Crystal, Symmetry, Case, measured, Method, Atomic volume [Å³ per atom]
tetragonal VIr, I4₁/amd, -, VIr (P4/mmm): volume 13.79 Å³/atom (diffraction), LDA, 13.2
hexagonal-diamond Ge, P63/mmc, -3% uniaxial strain along [1-100], "unstrained Ge (Fd-3m): volume 22.64 Å³/atom (298 K, diffraction)", Tersoff (force field), 22.2
orthorhombic Hf₂WN, Immm, -, -, r2SCAN, 16.0
orthorhombic MgRhZn, Amm2, (100)-plane biaxial strain: +2%, -, HSE06, 15.1
cubic TaRhGe, F4̄3m, -, -, r2SCAN, 17.5
orthorhombic NaLi₂S₉, Imm2, -, -, PBEsol, 19.8
10H-silicon carbide, P3m1, -, volume 10.34 Å³/atom (diffraction), r²SCAN+D4, 10.3
tetragonal Mg₄LaSi₃, P4/mmm, -, -, HSE06, 21.3
rhombohedral ScBiS₃, R3c, uniaxial strain ∥ [11̄00]: +1.6%, -, r²SCANh, 24.1
rhombohedral Sc₂In₂S, R3̄m, -, -, PBEsol, 21.8
SiSeS, I212121, -, -, PBEsol, 23.6
tetragonal Fr₂NbSeCl₅, I4mm, -, -, r²SCAN+SOC, 33.5